Calculated properties

When cubic indium mononitride is calculated with hybrid DFT (HSE06), the volume is 15.5 Å³/atom. In the lab, InN (P63mc) shows a volume of 15.39 Å³/atom (diffraction).
We ran optPBE-vdW on FeCo2Sn in P4/mmm (+0.8% biaxial strain in the (001) plane) and found that its volume is 13.7 Å³/atom.
When CClN in I4mm (1.5 GPa) is calculated with HSE06+D3 (remark: doubtful: two programs disagree under rVV10), the mean electron mass is 1.10 m_e.
When HfVMo2N4 in P3m1 ((0001)-plane biaxial strain: +1%, cell clamped out of plane) is calculated with DFT (r2SCAN) (remark: doubtful: the average over energy may be far from the value at the Fermi level itself, and can even change the other way), the density of states within about 0.2 eV of the Fermi level is 0.458 states/eV per atom.
We ran r2SCAN+rVV10 on carbon bisulfide in P6_3/mmc and found that its density is 3.057 g/cm³, its mean distance to the nearest neighbour is 2.139 Å, its lattice constant a is 2.795 Å, its lattice constant c is 12.22 Å and its shortest distance from C to another atom is 2.139 Å. As measured, CS2 (phase not stated) has a density of 1.5539 g/cm³ (157.5 K).
We ran DFT (r2SCAN) on Y5Ga4 in C2/m and found that its density of states within about 0.2 eV of the Fermi level is 0.638 states/eV per atom.
We ran G0W0+BSE on Ba2SrZr2PbO9 in P-3m1 and found that its binding energy of the lowest direct exciton is 0.885 eV, its energy of the lowest bright exciton is 4.294 eV and its refractive index at 589 nm with excitons is 2.186.
When NiVSb2 in P6_3/mmc is calculated with hybrid DFT (HSE06), the lowest optical phonon at the zone centre (negative if imaginary) is 81.71 cm⁻¹.
When Ta3V2Mo4 in P-3m1 is calculated with MACE-MPA-0 (machine-learned potential) (remark: without LO-TO splitting), the top optical phonon is 226 cm-1.
When C22H24S2 in P-1 (at 0.5 GPa) is calculated with HSE06+D3, the theoretical band gap is 3.49 eV.
When LiLa2AuO2S2 in P-4m2 is calculated with DFT (r2SCAN), the mean electron mass is 0.38 m_e.
When LaY2Co4Ga2 in C2/m is calculated with DFT (r2SCAN), the net moment is 0.57 μB/atom.
We ran vdW-DF3-opt2 on 1T-niobium(IV) selenide in P-3m1 and found that its elastic constant C13 is 16.85 GPa, its elastic constant C33 is 51.07 GPa, its elastic constant C44 is 19.36 GPa and its Poisson's ratio (Hill average) is 0.213.
We ran HISS on Cu3Ga in Fm-3m and found that its volume is 12.5 Å³/atom.
When ordered In0.4Ga0.6P in Imm2 is calculated with MACE-MPA-0 (machine-learned potential), the shear modulus (Hill average) is 36.54 GPa, the Young's modulus (Hill average) is 94.17 GPa, the Poisson's ratio (Hill average) is 0.289, the Vickers hardness (empirical estimate) is 5.517 GPa, the longitudinal speed of sound in a polycrystal is 5.375 km/s and the transverse speed of sound in a polycrystal is 2.930 km/s.
When MgZn5STe3Se2 in Pm is calculated with DFT (r2SCAN), the mean electron mass is 0.15 m_e.
When chalcopyrite CuTlTe2 (lattice fixed to that of CuInTe2) is calculated with DFT (LDA), the density of states within about 0.2 eV of the Fermi level is 0.085 states/eV per atom.
When Ni6Ga2Al in C2/m is calculated with HSEsol, the density of states within about 0.2 eV of the Fermi level is 0.410 states/eV per atom.
When AgPt7 in R-3m (lattice fixed to that of AgCu7) is calculated with DFT (r2SCAN), the density of states within about 0.2 eV of the Fermi level is 1.104 states/eV per atom.
When Mn2CoZn in F-43m is calculated with optB88-vdW (remark: not the ground state), the net moment is 1.75 μB/atom.
We ran hybrid DFT (HSE06) on Hf4NbN4 in I4/m and found that its bulk modulus is 259 GPa.
We ran PET-OMAD-S (machine-learned potential) on W2Pt3 in I4/mmm and found that its shear modulus (Hill average) is 120.8 GPa, its Young's modulus (Hill average) is 317.7 GPa, its elastic constant C11 is 496.3 GPa, its elastic constant C12 is 140.4 GPa, its elastic constant C13 is 216.8 GPa and its elastic constant C33 is 430.8 GPa.
When Li2ScAlO4 in R-3m is calculated with DFT (r2SCAN), the mean electron mass is 0.60 m_e.
We ran vdW-DF2 on W2ReS4Se2 in Cm and found that its density of states within about 0.2 eV of the Fermi level is 0.515 states/eV per atom.